Calculated properties

formula & symmetry & system & method & remark & V/N [Å³ per atom] & experimental value \\
\hline
B2 TiNi & Pm-3m & - & DFT (PBE) & - & 14 & TiNi (P21/m): volume 13.68 Å³/atom (diffraction) \\
Al1 O4 Ta1 & Cmc2₁, #36 & pressure: 10 GPa & MACE-MPA-0 (machine-learned potential) & - & 11 & Al1 O4 Ta1 (C2/m) at ambient pressure: volume 11.73 Å³/atom (diffraction) \\
Hf1 O4 Si1 & Cmmm, #65 & - & SCAN & - & 10 & Hf1 O4 Si1 (I41/amd): volume 10.73 Å³/atom (diffraction) \\
Ca3 O9 Sn1 Zr2 & P4/mmm, #123 & pressure: 3 GPa & DFT-LDA & - & 13 & - \\
Ba2 O6 Sn1 Zr1 & P4/mmm, #123 & - & SevenNet-0 (machine-learned potential) & - & 15 & - \\
alpha-Zn₃P₂ & - & (001) biaxial strain, ε = -1% & DFT (PBEsol) & - & 18 & unstrained Zn3P2 (P42/nmc): volume 18.59 Å³/atom (diffraction) \\
CsCl-type LiHg & Pm-3m, #221 & -1.5% uniaxial strain parallel to [110] & DFT (PBE) & - & 17 & unstrained LiHg (Pm-3m): volume 17.76 Å³/atom (diffraction) \\
Hf1 N1 & P6₃/mmc, #194 & - & rev-vdW-DF2 & - & 12 & Hf1 N1 (Fm-3m): volume 11.53 Å³/atom (diffraction) \\
Au1 Bi1 Sr1 & P6₃/mmc, #194 & (10-10) biaxial strain, ε = +0.5% & SevenNet-l3i5 (machine-learned potential) & - & 31 & unstrained Au1 Bi1 Sr1 (P63/mmc): volume 28.80 Å³/atom (diffraction) \\
Cd1 O4 Sn3 & Cm, #8 & - & DFT-LDA & doubtful: it relaxed to a cell whose proportions differ from the given one's by over 8% & 15 & - \\
B7 In1 N8 & Cmm2, #35 & pressure: 4 GPa & GFN1-xTB (tight binding) & - & 9 & - \\
NaCl-type AgF & - & - & DFT-LDA & - & 14 & volume 14.89 Å³/atom (diffraction) \\
C1 N5 Ti6 & C2/m, #12 & - & GFN1-xTB (tight binding) & - & 9 & - \\
Re1 Se4 Te4 W3 & P3m1, #156 & - & r²SCAN+rVV10 & - & 23 & - \\
GeSi3 & P3m1 & - & GFN1-xTB (tight binding) & - & 23 & - \\
Ba1 Bi1 F1 S2 & P4/nmm, #129 & - & PBE+D3(BJ) & - & 25 & - \\
spinel Sn₃N₄ & Fd-3m, #227 & - & DFT (PBE) & - & 14 & - \\
Pd3Ni5Ge2Si2 & P3m1 & - & r2SCAN meta-GGA & - & 13 & - \\
Cd2 Mg1 S4 Sn1 & P3m1, #156 & - & r2SCAN meta-GGA & - & 27 & - \\
zinc-blende GaN & F-43m & - & revTPSS & - & 12 & GaN (P63mc): volume 11.52 Å³/atom (diffraction) \\
Ge2 Ir1 Pd1 & P2₁, #4 & - & DFT (PBE) & - & 15 & - \\
Cd1 O2 Zn1 & P3m1, #156 & - & SevenNet-l3i5 (machine-learned potential) & - & 15 & - \\
Mo1 S1 Se1 Te2 W1 & P3m1, #156 & (0001) biaxial strain, ε = +1.5% & rev-vdW-DF2 & - & 23 & - \\
Br5 Cl1 Ru2 & Amm2, #38 & -1% uniaxial strain parallel to [100] & PBE+D3(BJ) & - & 25 & - \\